vacancy-ordered double perovskite PdRb2I6, (111)-oriented surface, 12.8 Å thick layer by BLYP => calculated smallest direct gap 0.337 eV
Ti4Mg3CaO12 (Pm) by GGA-PBEsol => formation energy from the elements -3.1 eV per atom
Co8Ta (I4/mmm), (101)-oriented surface, 9.6 Å thick layer by r2SCAN+rVV10 => work function Φ 4.6 eV
NiTi2 (Fd-3m), Pd atom occupying a Ni lattice site (PdNi), on 1 of 8 sublattice sites by r2SCAN+rVV10 => near-Fermi-level density of states (DOS, window half-width ≈ 0.4 eV) 1.200 states/eV per atom
InClBr2 (C2), neutral Cl-on-Br antisite (site 1 of 2), 32-atom cell, from the pure elements by rVV10 => defect formation energy -0.2 eV
In4AgMg5 (P4/mmm) by PET-OMat-S (machine-learned potential) => elastic tensor component C44 12.51 GPa, Poisson's ratio (Hill) 0.357, longitudinal acoustic velocity (polycrystalline average) 3.537 km s⁻¹, polycrystalline transverse sound velocity 1.668 km s⁻¹, Debye temperature ΘD from the average sound velocity 198.0 K
Ba2CN2I2 (C2/m), (010)-oriented surface, 4.7 Å thick layer by HSE => E_vac − E_VBM 5.9 eV
FeBaO6I (P312) by r²SCAN (remark: not the ground state; doubtful) => hole conductivity effective mass (directional harmonic mean) 4.283 m_0
AgRu5Sc6 (Immm) by SevenNet-0 (machine-learned potential) => formation energy from the elements -0.6 eV per atom
ZrGe (Cmcm), neutral interstitial Ge (Ge_i), 24 atoms/cell by HISS => near-Fermi-level density of states (DOS, window half-width ≈ 0.4 eV) 0.299 states/eV per atom
Hf3N (R-3c) by HSE => near-Fermi-level density of states (DOS, window half-width ≈ 0.4 eV) 0.478 states/eV per atom
RbKAg2Te2 (P-3m1), (11-20) surface, 9.5 Å film by HSE => E_vac − E_VBM 4.9 eV
IrNaS2 (P-3m1) by PET-MAD-S 1.6+D3(BJ) (machine-learned potential) (remark: without LO-TO splitting) => highest phonon wavenumber at q = 0 (without LO–TO splitting) 340 1/cm
InRh2P (Pmmn), (100)-oriented surface, 3.5 Å thick layer by r²SCAN => work function Φ 4.5 eV
Sb2SeTe2, neutral Sb monovacancy (VSb) (next to 2 Se and 4 Te) in a sheet, 20 atoms/cell by r²SCAN => calculated widest band gap in the vicinity of the Fermi level 0.337 eV, calculated HOMO-LUMO gap 0.000 eV
BiLi6KO6 (R-3m) by r²SCAN => length of lattice vector a 8.401 Å, lattice constant c 7.282 Å [experiment: a = 8.416, c = 7.294 Å (experiment)]
ordered TaW1.5Mo1.5 (Pmm2) by r²SCAN => near-Fermi-level density of states (DOS, window half-width ≈ 0.4 eV) 0.442 states/eV per atom
HfSeHBr, neutral Hf monovacancy (VHf) in a sheet, 36 atoms/cell by HISS (remark: doubtful) => E_vac − E_VBM 6.9 eV
HfTiN2 (P-3m1), (10-10) surface, 8.9 Å film by PET-MAD-S 1.6 (machine-learned potential) => surface energy σ 2.7 J m-2
Zn12Hg3S3As2Se10 (Cm), middle pair by PET-OMat-S+D3(BJ) (machine-learned potential) => pair association energy (negative favors association) 0.172 eV
Ga4N2PAs (Cm), neutral N-on-P antisite, 32-atom cell by HSEsol => near-Fermi-level density of states (DOS, window half-width ≈ 0.4 eV) 0.054 states/eV per atom
TiCsTe2 (C2/c) by SevenNet-0 (machine-learned potential) => formation energy from the elements -1.0 eV per atom
γ-CuTi-type AgTi, Y atom occupying a Ti lattice site (YTi), on 1 of 16 sublattice sites by r²SCAN => ΔE_sub 0.8 eV
Zn3SrBa3F14 (P31m) by GGA-PBEsol => volume per atom 15 Å3/atom